Calculated properties

| compound | symmetry | system | experiment | functional | remark | result |
|---|---|---|---|---|---|---|
| PdCo3GeSi3 | R3, No. 146 | - | - | GGA-PBEsol | - | N(E) within ~0.2 eV of EF 0.441 states/eV per atom |
| YPb2TaO6 | P4/mmm, No. 123 | - | - | GGA-PBE | - | calculated density 8.629 g/cm³; mean nearest-neighbor separation 2.205 Å; a 4.219 Å; length of lattice vector c 8.434 Å; mean Y-site bond distance (CN = 6) 2.164 Å |
| ordered Sc0.8In0.2N | R-3m, No. 166 | +0.8% (0001) biaxial strain | - | GGA-PBE | - | a 3.257 Å; length of lattice vector c 39.13 Å; calculated density 5.054 g/cm³; mean nearest-neighbor separation 2.277 Å; minimum first-shell distance around In 2.337 Å; maximum first-shell In–neighbour separation r_max 2.337 Å |
| GeSSe | P3m1 | - | - | DFT-LDA | without LO-TO splitting | top zone-centre optical mode 348 cm^-1 |
| nickel monosulfide | Fm-3m, No. 225 | - | - | RPBE | - | N(E) within ~0.2 eV of EF 0.716 states/eV per atom; mean magnitude of the group velocity on the Fermi surface 6.451 10⁵ m/s |
| Tl2CdGeTe4 | I-42m, No. 121 | ε_[001] = -1%, uniaxial | unstrained Tl2CdGeTe4 (I-42m): volume = 31.08 Å³/atom (175 K, diffraction) | PET-MAD-S 1.6 (machine-learned potential) | - | mean atomic volume 33 Å^3/atom |
| WMoN2F2 | P-6m2, No. 187 | - | - | PBE+D3(BJ) | - | enthalpy of formation -0.2 eV atom⁻¹ |
| ordered MoS0.25Se1.75 | Pm, No. 6 | +1.5% (001) biaxial strain | - | PBE+D3(BJ) | - | mean atomic volume 20 Å^3/atom |
| Sr2TiNbO6 | P4/mmm, No. 123 | - | - | PET-OMat-S (machine-learned potential) | - | elastic tensor component C44 77.78 GPa; isotropic Poisson ratio (VRH) 0.270; aggregate compressional wave velocity VP 7.420 km/s; aggregate shear-wave velocity VS 4.164 km/s; Debye temperature from elastic wave velocities 586.4 K |
| TiPdGe2 | Pmn21, No. 31 | - | - | GGA-PBE | - | mean atomic volume 17 Å^3/atom |
| Ga3Sc2AlPN5 | P3, No. 143 | biaxially strained by +4.5% in the (11-20) plane, cell otherwise fixed | - | DFT-LDA | - | direction-averaged hole mass mh (harmonic mean) 0.468 m₀ |
| La2GeMoN4 | P-6m2, No. 187 | - | - | LAK | - | mean atomic volume 15 Å^3/atom |
| GaB2PAs2 | P3m1 | - | - | GGA-PBEsol | - | calculated direct band gap 1.282 eV |
| Hf2Nb3N5 | R-3m, No. 166 | - | - | PW91 | doubtful: it includes the strain energy of another functional's geometry | enthalpy of formation -1.5 eV atom⁻¹ |
| Ga5AlP5As | Cm, No. 8 | - | - | r²SCAN+rVV10 | doubtful | me* 0.26 m₀ |
| ordered Cd0.5Zn0.5O | P3m1, No. 156 | +2% (0001) biaxial strain | - | PBE+D3 | - | mean atomic volume 15 Å^3/atom |
| WMoSTe3 | P3m1, No. 156 | - | - | rVV10 | - | mean atomic volume 24 Å^3/atom |
| Ti4Co5Ni | P4/mmm, No. 123 | -0.5% (110) biaxial strain | - | GGA-PBEsol | - | strain perpendicular to the (110) plane 0.411 % |
| HfZrTiN3 | P3m1, No. 156 | +2.4% (0001) biaxial strain | - | PET-MAD-S 1.6 (machine-learned potential) | - | mean atomic volume 11 Å^3/atom |
| vanadium diselenide | - | 2D slab, in-plane strain: -1%, biaxial | - | GGA-PBEsol | - | maximum site-projected spin moment 0.800 Bohr magnetons; energy difference ΔE with respect to the unstrained lattice 2.382 meV/atom; avg. in-plane σ2D (tension > 0) -0.928 N/m |
| PdNi | Pm-3m | - | - | PET-OMat-S (machine-learned potential) | - | total energy with respect to the C2/m structure 43.06 meV/atom |
| TiV4Si3 | I4/mcm | -3% biaxial strain in the (001) plane | - | GGA-PBE | - | strain perpendicular to the (001) plane 2.635 % |
| Pt2NiSi6 | Immm, No. 71 | - | - | optB88-vdW | - | enthalpy of formation -0.3 eV atom⁻¹ |
| Ga2Al2SnO8 | C2/m, No. 12 | +1% (100) biaxial strain | - | r²SCAN | - | mean atomic volume 11 Å^3/atom |